crystal, space group, case, method, remark, phonon-limited resistivity at 300 K [μΩ cm], expt.
tetragonal RuIr, P4/mmm, -, GGA-PBEsol, -, 6.0, -
WMoC2, Imm2, -, GGA-PBEsol, -, 9.2, -
Li, Im-3m, -, GGA-PBEsol, -, 11.1, "resistivity 8.55 μΩ cm (273 K, conductivity)"
L11 PtCu, R-3m, +2% biaxial strain in the (0001) plane, GGA-PBEsol, -, 3.7, -
Cu3Au-type ScPt3, -, -, GGA-PBEsol, -, 15.1, -
hexagonal close-packed titanium, -, "-3.6% biaxial strain in the (0001) plane, other dimensions held", GGA-PBEsol, -, 42.5, "unstrained Ti (α, hcp, P63/mmc): resistivity 42 μΩ cm (293 K)"
TiAgAl2, P-6m2, -, r²SCAN, -, 23.9, -
trigonal AuAg2In, P3m1, -, GGA-PBEsol, -, 6.3, -
cubic ordered Ta0.5Nb0.5, Pm-3m, on the lattice of TaMo, GGA-PBEsol, -, 10.9, "unstrained Ta0.5Nb0.5 (alloy, Im-3m): resistivity 16.66 μΩ cm (300 K, drawn wire)"
cubic LaB6 (lanthanum hexaboride), Pm-3m, -1.6% biaxial strain in the (001) plane, GGA-PBEsol, -, 6.0, unstrained LaB6 (Pm-3m): resistivity 15 μΩ cm (300 K)
CaF2-type cobalt disilicide, -, +1.5% uniaxial strain along [001], GGA-PBEsol, -, 9.3, "unstrained CoSi2 (fluorite, Fm-3m): resistivity 15 μΩ cm (298 K, approximate)"
trigonal Nb2C (diniobium carbide), P-3m1, -, GGA-PBEsol, -, 34.7, "Nb2C (hcp, P63/mmc): resistivity 65 μΩ cm (298 K)"
MgCu2-type ZrZn2, -, "-3% uniaxial strain along [001], other dimensions held", r²SCAN, doubtful, 85.5, -
hexagonal VNb2CN2, P-6m2, -, GGA-PBEsol, -, 16.4, -
trigonal LaAl2Ge2, P-3m1, -, GGA-PBEsol, -, 21.7, -
cubic AuIn2, Fm-3m, "-3% biaxial strain in the (001) plane, other dimensions held", GGA-PBEsol, -, 5.9, "unstrained AuIn2 (Fm-3m): resistivity 8 μΩ cm (295 K, quoted from Jan et al.)"
rock-salt lanthanum monosulfide, Fm-3m, at 1 GPa, GGA-PBEsol, -, 13.8, "LaS (cubic, Fm-3m) at ambient pressure: resistivity 25 μΩ cm"
trigonal HfZr2CN2, P3m1, -, GGA-PBEsol, -, 13.7, -
rock-salt lutetium monosulfide, Fm-3m, -, r²SCAN, -, 27.2, -
NiB, Cmcm, at 12 GPa, r²SCAN, -, 8.4, NiB (Cmcm) at ambient pressure: resistivity 50 μΩ cm (295 K)
orthorhombic ordered Hf0.5Ti1.5N, Amm2, -, GGA-PBEsol, -, 25.3, -
VZrC2, R-3m, -, GGA-PBEsol, -, 36.4, -
tetragonal Hf2ZrTiN4, P4mm, -, GGA-PBEsol, -, 20.1, -
D022 tantalum trialuminide, I4/mmm, -, r²SCAN, doubtful, 23.0, resistivity 141.9 μΩ cm
fluorite-type PtGa2, Fm-3m, -, GGA-PBEsol, -, 11.1, "resistivity 19.05 μΩ cm (single crystal, 293 K, four-probe)"
hexagonal titanium diboride, -, -3% biaxial strain in the (0001) plane, GGA-PBEsol, -, 4.7, "unstrained TiB2 (P6/mmm): resistivity 6.7 μΩ cm (single crystal, 298 K, 16.5 and 90 deg orientation to growth axis)"
cubic Laves phase CaPd2, -, -, r²SCAN, doubtful, 22.1, -
AlB2-type YB2, P6/mmm, -, GGA-PBEsol, -, 13.0, resistivity 39 μΩ cm (300 K)
tetragonal RhNiAl2, P4/mmm, -, r²SCAN, -, 9.5, -
rock-salt tantalum carbide, -, at 4 GPa, r²SCAN, -, 18.7, "TaC (NaCl type, Fm-3m) at ambient pressure: resistivity 30 μΩ cm"
rhombohedral YSi2 (yttrium disilicide), R-3m, on the lattice of CaSi2, GGA-PBEsol, -, 17.3, unstrained YSi2 (phase not stated): resistivity 69 μΩ cm (298 K)
tetragonal LaRu2Si2, I4/mmm, -, GGA-PBEsol, -, 15.4, -